Computed values

chloranil (C₆Cl₄O₂), pressurized to 3 GPa / LDA / theoretical smallest direct gap 1.111 eV
potassium niobate [Pm3̄m, No. 221], pressurized to 16 GPa / HSE06 / theoretical smallest direct gap 3.725 eV
C12H14Cl4N4O2Pt [P-1], at 1.5 GPa / HSE06+D3(BJ) / theoretical smallest direct gap 2.835 eV
Tl₂YBiS₄ [P2/m, No. 10], at the lattice parameters of K₂YBiS₄ / PBE0 / theoretical smallest direct gap 2.389 eV
Cs₅KSb₂ [P6̄m2, No. 187] / LAK / theoretical smallest direct gap 0.595 eV
Lu2Pt2O7 [Fd-3m], -3.6% biaxial strain in the (111) plane, other dimensions held / HSE06 / theoretical smallest direct gap 3.953 eV / median photon energy of the optical transitions 8.396 eV
hexagonal strontium nickelate [P6₃/mmc, No. 194], pressurized to 9 GPa / revM06 / theoretical smallest direct gap 5.060 eV / median photon energy of the optical transitions 7.869 eV
KBaTeF [P4/nmm, No. 129] / RS-DDH / theoretical smallest direct gap 3.538 eV
CuInGa₄Se₈ [P4̄2m, No. 111] / PBEsol0 / theoretical smallest direct gap 1.920 eV
C12H12N2Se2 [P-1] / HSE06+D3 / theoretical smallest direct gap 3.044 eV
chalcopyrite zinc tin antimonide, -3% equibiaxial strain in (110), other strain components zero / HSEsol+SOC / theoretical smallest direct gap 0.557 eV / E_strained − E_unstrained 22.97 meV per atom / average in-plane stress (σ_xx + σ_yy)/2 (tensile > 0) -4.261 GPa [experiment: unstrained ZnSnSb2 (chalcopyrite, I-42d): band gap = 0.4 eV]
Hf₂Ge₂TiO₁₀ [R3m, No. 160], at the lattice parameters of Hf₂Zr₂TiO₁₀ / PBEsol / theoretical smallest direct gap 1.500 eV
rubidium calcium chloride [P4/mbm, No. 127], at the lattice parameters of RbSrCl₃ / PBE0 / theoretical smallest direct gap 6.965 eV
Sr₂AgO₂I [R3̄m, No. 166] / GW (G₀W₀@r2SCAN) / theoretical smallest direct gap 4.274 eV
Sr₂ZrTiO₆ [Fm3̄m, No. 225] / HSE06 / theoretical smallest direct gap 4.016 eV
PbSnMgTe₃ [Imm2, No. 44], +3% equibiaxial strain in (100), other strain components zero / vdW-DF2 / theoretical smallest direct gap 1.122 eV
K3Tl2Br5 [I4/mmm] / GW (G₀W₀@r2SCAN) / theoretical smallest direct gap 4.363 eV
SnGe11Si2 [R3m], at 4 GPa / HSE06 / theoretical smallest direct gap 0.538 eV
Ge3Si3N8 [P-6] / HSE06 / theoretical smallest direct gap 4.942 eV
C16H2Br2F10N4 [P-1], at 4 GPa / r2SCAN+D3(BJ) / theoretical smallest direct gap 1.898 eV
CsKI2O6 [Pm], +1.5% biaxial strain in the (001) plane / BLYP / theoretical smallest direct gap 3.266 eV
Cu2GeS3 [Imm2], at 10 GPa / HSE06 / theoretical smallest direct gap 1.015 eV [experiment: Cu2GeS3 (Cc) at ambient pressure: band gap = 1.65 eV (powder, 295 K, quantum-efficiency edge)]
YScInN₃ [Imm2, No. 44] / HSE06 / theoretical smallest direct gap 2.718 eV
Sr₂ZnO₃ [P3̄m1, No. 164], at the lattice parameters of Ca₂ZnO₃ / HSE06 / theoretical smallest direct gap 5.040 eV